With DFT (PBEsol), we obtain for KTaO3 (Pm-3m) (-1.5% uniaxial strain along [110]) (remark: without LO-TO splitting) a highest phonon wavenumber at q = 0 (without LO–TO splitting) of 557 1/cm. As measured, unstrained KTaO3 (cubic perovskite, Pm-3m) has a highest zone-centre phonon of 838 cm⁻¹ (295 K, infrared reflectance). Calculations on rhombohedral SrAl2TiO6 (R32, rhombohedral) with rigid-ion Morse (force field) (remark: without LO-TO splitting) yield a highest phonon wavenumber at q = 0 (without LO–TO splitting) of 868 1/cm. Calculations on tetragonal Li6O2ClBr (P4/mmm, tetragonal) (+2% biaxial strain parallel to (001)) with DFT (PBEsol) (remark: without LO-TO splitting) yield a highest phonon wavenumber at q = 0 (without LO–TO splitting) of 597 1/cm. With DFT (PBE), we obtain for tetragonal TaSe4 (P4/mcc, tetragonal) (remark: without LO-TO splitting) a highest phonon wavenumber at q = 0 (without LO–TO splitting) of 220 1/cm. With PET-MAD-S 1.6 (machine-learned potential), we obtain for orthorhombic HfReS2Te2 (Imm2, orthorhombic) (remark: without LO-TO splitting) a highest phonon wavenumber at q = 0 (without LO–TO splitting) of 381 1/cm. With AM05, we obtain for a 2D form of C (+4% in-plane uniaxial strain perpendicular to the shortest lattice vector, other dimensions fixed) (remark: doubtful; without LO-TO splitting) a highest phonon wavenumber at q = 0 (without LO–TO splitting) of 1513 1/cm. With DFT (PBE), we obtain for wurtzite ZnS (remark: without LO-TO splitting) a highest phonon wavenumber at q = 0 (without LO–TO splitting) of 322 1/cm. Experimentally, ZnS (F-43m) has a highest zone-centre phonon of 277 cm⁻¹ (Raman scattering at room temperature). Calculations on rock-salt LaP (+1.5% biaxial strain parallel to (001)) with PET-OMAD-S (machine-learned potential) (remark: without LO-TO splitting) yield a highest phonon wavenumber at q = 0 (without LO–TO splitting) of 168 1/cm.